1. FeCo3 (Cmmm): PBEsol net magnetic moment μ 1.85 μB/atom
2. NbGe2Sb (P3m1): r2SCAN+D3(BJ) volume 24.3 Å³/atom
3. WTaO4 (Cmmm): PBEsol (remark: doubtful) DOS within ~0.2 eV of EF 0.424 states/eV per atom
4. Sr2ScTaO6 (P4/mmm): PW91 CBM effective mass 0.44 m₀
5. RuTiSr2O6 (I4/m), -1.6% biaxial strain in the (001) plane: AM05 net magnetic moment μ 0.19 μB/atom
6. Sc4Y3N7 (Cm): r2SCAN calculated min. direct gap 1.087 eV
7. zinc germanium nitride (P3m1): LDA volume 11.2 Å³/atom [observed: ZnGeN2 (Pna21): volume 11.40 Å³/atom (diffraction)]
8. I2O5 (P21/c): r2SCAN a-axis lattice constant 11.04 Å, cell parameter along the b axis 5.069 Å, lattice constant c 8.235 Å, density ρ 5.039 g cm⁻³, mean NN distance 1.816 Å, angle between the a and c axes of the conventional cell 107.3 deg [observed: a = 11.036, b = 5.063, c = 8.135 Å (diffraction, on the paper's own axes), density 4.98 g/cm³ (298 K)]
9. W2Hf2CN3 (P-6m2): PET-OMat-S (machine-learned potential) min. optical phonon freq. at Γ (imag. as negative) 75.56 cm-1
10. HfZr6TiN8 (P2/m), -3% uniaxial strain along [010]: SevenNet-l3i5 (machine-learned potential) strain energy per atom 10.39 meV/atom, uniaxial normal stress (compression negative) -9.462 GPa
11. Sn2Cu (Amm2), at 1.5 GPa: CHGNet 0.3.0 (machine-learned potential) volume 22.4 Å³/atom
12. Co3S4 (Fd-3m): revPBE DOS within ~0.4 eV of EF 0.606 states/eV per atom
13. Hf2ZrNbO8 (Pmm2): PBEsol longest Zr bond length in the first coordination shell 2.072 Å
14. L12 PtFe3, -1.2% biaxial strain in the (001) plane: r2SCAN DOS within ~0.2 eV of EF 0.900 states/eV per atom, mean Fermi velocity ⟨vF⟩ 3.295 10⁵ m/s, degree of spin polarisation around EF -72.94 %, maximum local spin moment 3.012 μB [observed: unstrained PtFe3 (Pm-3m): ordered moment 2.7 μB (for Fe)]
15. WMoO6 (Cmm2), +2% uniaxial strain along [100]: MACE-MPA-0 (machine-learned potential) volume 14.7 Å³/atom
16. ZnMn3O7 (R-3), -2% biaxial strain in the (0001) plane: PBEsol (remark: doubtful) CBM effective mass 3.18 m₀